First-principles data

When ZrHfPb2 (Pmma, #51) is calculated with PET-OMat-S (machine-learned potential), the θ_D^el is 169.1 K. We ran PBEsol on KBrF6 (R-3) and found that its mean atomic volume is 15.1 Å^3/atom. When CoAg3 (Pmm2, #25) (-3% uniaxial strain along [100]) is calculated with PET-OMat-S (machine-learned potential), the elastic strain energy is 6.248 meV per atom and the σ (uniaxial, tension positive) is -4.356 GPa. When BaCaTi2O6 (P4/mmm, #123) (-0.8% uniaxial strain along [110]) is calculated with r²SCAN, the mean atomic volume is 12.1 Å^3/atom. When B2 TiRu (Pm-3m) (-1.6% biaxial strain in the (001) plane) is calculated with PET-OMAD-S (machine-learned potential) (remark: without LO-TO splitting), the highest-frequency Γ mode without LO–TO splitting is 229 cm-1. When In2AlP3 (P3m1, #156) (on the lattice of In2AlAs3) is calculated with r²SCAN, the lowest optical phonon frequency at Γ (imaginary shown as negative) is 56.72 cm-1. When V2TaTiC4 (P2/c) is calculated with GFN1-xTB (tight binding) (remark: doubtful: it relaxed to a cell whose proportions differ from the given one's by over 8%), the mean atomic volume is 8.3 Å^3/atom. We ran PBE0@PBE on sinoite (Si2N2O) and found that its calculated energy gap is 7.36 eV. When Ta3AlC2 (P6_3/mmc, #194) (+2.4% biaxial strain in the (0001) plane) is calculated with LAK, the density of states within about 0.4 eV of the Fermi energy is 0.224 states/eV per atom. When Fe3NiB2 (Cmcm, #63) (+1% biaxial strain in the (001) plane) is calculated with PBEsol, the density of states within about 0.4 eV of the Fermi energy is 0.817 states/eV per atom, the spin polarization near the Fermi level is -16.64 %, the largest local magnetic moment (spin contribution) is 1.849 μB, the elastic strain energy is 2.524 meV per atom and the mean in-plane stress σ_∥ (positive = tensile) is 4.697 GPa. In the lab, AlGa2N3 (alloy, P63mc) shows a band gap of 4.09 eV (film, photoluminescence peak). When AlGa2N3 (P3m1) is calculated with PBE, the calculated energy gap is 2.26 eV. We ran PBE on antiperovskite Mn3AlN and found that its density of states within about 0.2 eV of the Fermi energy is 0.667 states/eV per atom, its spin polarization near the Fermi level is -25.96 % and its largest local magnetic moment (spin contribution) is 0.997 μB.